First-principles data

crystal  symmetry  case  experiment  theory  remark  result
HfMoN2  P-3m1  +2.25% uniaxial strain along [1-100]  -  SCAN  doubtful  average electron speed at the Fermi level 3.399 10⁵ m/s
BiTaK2O6  P4/mmm  at 10 GPa  -  PBE  -  volume per atom 13.2 A^3/atom
MgCd3S2Se2  Cmm2  -  -  PBE  -  calculated E_g^dir 1.306 eV
half-Heusler SnCuMg  -  -  volume = 20.09 Å³/atom (diffraction)  PET-OMat-S (machine-learned potential)  -  volume per atom 20.2 A^3/atom
MgTe3  P-421m  -  -  PBEsol  -  volume per atom 32.8 A^3/atom
NbTaK2O6  P4/mmm  +1.2% shear strain between [100] and [001]  -  r2SCAN+rVV10  doubtful  electron effective mass 0.42 m0
ilmenite SnMgO3  -  -  -  r2SCAN  -  frequency of the lowest Γ-point optical mode (negative values denote imaginary frequencies) 159.7 cm⁻¹; ε_∞ (isotropic average) 3.567; orientationally averaged refractive index in the long-wavelength limit 1.889; Δn (n_e − n_o) -0.089
Ge3Si  C2/m  +1.6% biaxial strain in the (100) plane, other dimensions held  -  PET-OMAD-S (machine-learned potential)  -  energy relative to the unstrained structure 5.910 meV per atom; average in-plane stress (tensile positive) 2.599 GPa